DFT results

Calculations on thortveitite-type lutetium disilicate with r2SCAN+D3(BJ) (remark: without LO-TO splitting) yield a highest Γ-point phonon frequency of 1113 cm^-1. Calculations on AgCdGaSe3 in Cm with PET-OMat-S (machine-learned potential) (remark: without LO-TO splitting) yield a highest Γ-point phonon frequency of 246 cm^-1. Calculations on ordered In0.4Ga0.2Al0.4P in R3m (under 1 GPa pressure) with DFT (r2SCAN) (remark: without LO-TO splitting) yield a highest Γ-point phonon frequency of 467 cm^-1. With SevenNet-l3i5 (machine-learned potential), we obtain for Hf2MoRu in P4/mmm (remark: without LO-TO splitting) a highest Γ-point phonon frequency of 160 cm^-1. With hybrid DFT (HSE06), we obtain for ZnInGe in P4/nmm (remark: without LO-TO splitting) a highest Γ-point phonon frequency of 148 cm^-1. Calculations on Ru2PtAg in Pmmm with PET-OMAD-S (machine-learned potential) (remark: without LO-TO splitting) yield a highest Γ-point phonon frequency of 226 cm^-1. With DFT (PBEsol), we obtain for CuAuSn in I4/mmm (+4.5% strain along the [110] axis, no transverse cell relaxation) (remark: without LO-TO splitting) a highest Γ-point phonon frequency of 172 cm^-1. Calculations on Sc4PAsBi2 in P2/m (+5.4% shear strain between [010] and [001]) with DFT (PBEsol) (remark: without LO-TO splitting) yield a highest Γ-point phonon frequency of 309 cm^-1. With DFT (PBEsol), we obtain for ordered Ta0.5Nb0.5Mn in P4/mmm (remark: without LO-TO splitting) a highest Γ-point phonon frequency of 284 cm^-1. With DFT (r2SCAN), we obtain for β-barium fluorozirconate (remark: without LO-TO splitting) a highest Γ-point phonon frequency of 555 cm^-1. With DFT (r2SCAN), we obtain for Re2CoZn in P4mm (constrained to the Mn2CoZn lattice) (remark: without LO-TO splitting) a highest Γ-point phonon frequency of 226 cm^-1. With PET-OMat-S (machine-learned potential), we obtain for CaPr2S3 in P-3m1 (remark: without LO-TO splitting) a highest Γ-point phonon frequency of 291 cm^-1. Calculations on LaFBrI in R3m with BEEF-vdW (remark: without LO-TO splitting) yield a highest Γ-point phonon frequency of 260 cm^-1. Calculations on Ca2AgAs in Fm-3m with MACE-MPA-0 (machine-learned potential) (remark: without LO-TO splitting) yield a highest Γ-point phonon frequency of 166 cm^-1. Calculations on MgSc2O4 in R3m with DFT (r2SCAN) (remark: without LO-TO splitting) yield a highest Γ-point phonon frequency of 681 cm^-1. Calculations on Na2LiSb in F-43m with DFT (PBEsol) (remark: without LO-TO splitting) yield a highest Γ-point phonon frequency of 250 cm^-1. Calculations on LiInTe2 (lithium indium ditelluride) in P-3m1 with DFT-LDA (remark: without LO-TO splitting) yield a highest Γ-point phonon frequency of 255 cm^-1. Calculations on ordered NaBeAs0.25P0.75 in Imm2 with PET-MAD-S 1.6 (machine-learned potential) (remark: without LO-TO splitting) yield a highest Γ-point phonon frequency of 666 cm^-1. With DFT (PBEsol), we obtain for ordered Cs0.5Na0.5MgSb0.25As0.75 in I4mm (under biaxial strain of -2.4% in the (001) plane) (remark: without LO-TO splitting) a highest Γ-point phonon frequency of 344 cm^-1. With EAM (force field), we obtain for Mg5Ni in P4/mmm (remark: doubtful: it relaxed to a cell whose proportions differ from the given one's by over 8%; without LO-TO splitting) a highest Γ-point phonon frequency of 270 cm^-1. With DFT (PBEsol), we obtain for ZrAg2 in I4/mmm (on the lattice of YAg2) (remark: without LO-TO splitting) a highest Γ-point phonon frequency of 153 cm^-1. Calculations on γ′-tetranickel nitride (under biaxial strain of -2.4% in the (001) plane) with PET-OMat-S (machine-learned potential) (remark: without LO-TO splitting) yield a highest Γ-point phonon frequency of 665 cm^-1. Calculations on ScHfAu4 in P4/mmm with PET-MAD-S 1.6 (machine-learned potential) (remark: without LO-TO splitting) yield a highest Γ-point phonon frequency of 217 cm^-1. With hybrid DFT (HSE06), we obtain for Mn2PtGe in P4/mmm (-3.6% strain along the [100] axis, no transverse cell relaxation) (remark: without LO-TO splitting) a highest Γ-point phonon frequency of 256 cm^-1. Calculations on Zr4InSiC2 in P-6m2 with SevenNet-0 (machine-learned potential) (remark: without LO-TO splitting) yield a highest Γ-point phonon frequency of 476 cm^-1. With hybrid DFT (HSE06), we obtain for Co3Si in Fm-3m (remark: without LO-TO splitting) a highest Γ-point phonon frequency of 316 cm^-1. Calculations on La2AlSi2 in Immm with DFT-LDA (remark: without LO-TO splitting) yield a highest Γ-point phonon frequency of 328 cm^-1. With SevenNet-l3i5 (machine-learned potential), we obtain for HgZn3STe3 in R3m (remark: without LO-TO splitting) a highest Γ-point phonon frequency of 276 cm^-1. Calculations on Cs2PdH4 in P4_2/mnm with DFT (r2SCAN) (remark: without LO-TO splitting) yield a highest Γ-point phonon frequency of 1867 cm^-1. With PBEsol+D3, we obtain for cinnabar (HgS) in P3221 (-0.8% biaxial strain in the (11-20) plane) (remark: without LO-TO splitting) a highest Γ-point phonon frequency of 315 cm^-1. In experiments on unstrained HgS (P3121), the highest zone-centre phonon is 342 cm⁻¹ (Raman and infrared spectroscopy). With DFT (r2SCAN), we obtain for ordered In0.25Ga0.25Al0.5P in Cm (under biaxial strain of -3% in the (001) plane) (remark: without LO-TO splitting) a highest Γ-point phonon frequency of 468 cm^-1. Calculations on CuSiAsTe in R3m with DFT-LDA (remark: without LO-TO splitting) yield a highest Γ-point phonon frequency of 359 cm^-1.